{"compound": "alpha-Zr", "space_group": "P63/mmc, no. 194", "system": "nonmagnetic calculation", "method": "r2SCAN", "calculated band gap [eV]": 0.00, "experimental value": "Zr (P63/mmc): band gap = 0 eV (a metal, no gap)"}
{"compound": "BaSrRh4As4", "space_group": "Cmmm", "method": "r2SCAN", "calculated band gap [eV]": 0.00}
{"compound": "trigonal Co2ReO4(OH)3", "space_group": "P-3, no. 147", "method": "r²SCAN+U+rVV10", "calculated band gap [eV]": 2.56}
{"compound": "orthorhombic Li2ZrO3", "space_group": "Fddd, no. 70", "method": "HSE06", "calculated band gap [eV]": 5.84, "experimental value": "Li2ZrO3 (C2/c): smallest direct gap = 5.5 eV (powder, UV-vis diffuse reflectance)"}
{"compound": "orthorhombic LiDyOF2", "space_group": "Cmcm, no. 63", "method": "r2SCAN", "remark": "4f levels left out", "calculated band gap [eV]": 5.70}
{"compound": "monoclinic AlSi23C23N", "space_group": "Pm, no. 6", "method": "HSE06", "calculated band gap [eV]": 2.79}
{"compound": "BaLa5Te8", "space_group": "I-4", "method": "r²SCAN+rVV10", "calculated band gap [eV]": 0.00}
{"compound": "cubic Ni16Si7PoO32", "space_group": "P-43m, no. 215", "method": "B3LYP", "calculated band gap [eV]": 4.12}
{"compound": "MgCN2", "space_group": "R-3m", "method": "HSE06", "calculated band gap [eV]": 5.15}
{"compound": "monoclinic La3Ga2CrO9", "space_group": "C2, no. 5", "method": "r2SCAN", "calculated band gap [eV]": 3.11}
{"compound": "Zn3(BO3)2", "space_group": "Pnnm", "method": "HSE06", "calculated band gap [eV]": 4.76}
{"compound": "trigonal Ce8BiTh3O24", "space_group": "P-3m1, no. 164", "method": "HSE06", "calculated band gap [eV]": 0.78}
{"compound": "triclinic Cu2Ti5O11", "space_group": "P-1, no. 2", "method": "r²SCANh", "calculated band gap [eV]": 2.08}
{"compound": "monoclinic KC3ON4H", "space_group": "P21/c, no. 14", "method": "HSE06", "calculated band gap [eV]": 3.45}
{"compound": "trigonal Ca2SnON2", "space_group": "P-3m1, no. 164", "method": "HSE06", "calculated band gap [eV]": 3.36}
{"compound": "monoclinic LaS2", "method": "HSE06", "calculated band gap [eV]": 1.27}
{"compound": "rhombohedral alite (Ca3SiO5)", "method": "DD-r²SCANH", "calculated band gap [eV]": 6.43}
{"compound": "Na3TaS4", "space_group": "P-421c", "method": "HSE06", "calculated band gap [eV]": 3.18}
{"compound": "monoclinic La2BN3", "space_group": "P21/c, no. 14", "method": "HSE06", "calculated band gap [eV]": 2.17}
{"compound": "LiBiO2(OH)2", "space_group": "P21/c", "method": "r²SCAN+D4", "calculated band gap [eV]": 1.40}
{"compound": "cubic Hf3Ni3As4", "space_group": "I-43d, no. 220", "method": "HSE06", "calculated band gap [eV]": 1.25}
{"compound": "trigonal NaSr2(SO4)(SeO4)(OH)", "space_group": "P3121, no. 152", "method": "HSE06", "calculated band gap [eV]": 5.28}
{"compound": "Cu3In2GaSe6", "space_group": "C2", "method": "HSE06", "calculated band gap [eV]": 0.99}
{"compound": "tetragonal Be4PaN4", "space_group": "I4/m, no. 87", "method": "HSE06", "calculated band gap [eV]": 0.53}
{"compound": "hexagonal Sc2Nb2Al3", "space_group": "P6/mmm, no. 191", "method": "r2SCAN", "calculated band gap [eV]": 0.00}
{"compound": "rhombohedral Ba2ZrNbO6", "space_group": "R-3, no. 148", "method": "DD-r²SCANH with spin-orbit coupling", "calculated band gap [eV]": 2.25}
{"compound": "tetragonal CuMg4V3O12", "space_group": "I-42d, no. 122", "method": "HSE06", "calculated band gap [eV]": 2.58}
{"compound": "CdHPO3", "space_group": "R-3", "method": "r2SCAN", "calculated band gap [eV]": 4.17}
{"compound": "tetragonal Sr2PtO4", "space_group": "I41/acd, no. 142", "method": "HSE06", "calculated band gap [eV]": 2.04}
{"compound": "Nd2Ni2Sn", "space_group": "Immm", "method": "PBEsol", "remark": "4f levels left out", "calculated band gap [eV]": 0.00}
{"compound": "monoclinic ordered Cs0.5Na0.5Sn0.25Si2.75As2.5P0.5", "space_group": "Pm, no. 6", "method": "HSE06", "calculated band gap [eV]": 1.98}
{"compound": "triclinic Mg11InSe4S8", "space_group": "P1, no. 1", "method": "r²SCANh", "calculated band gap [eV]": 1.39}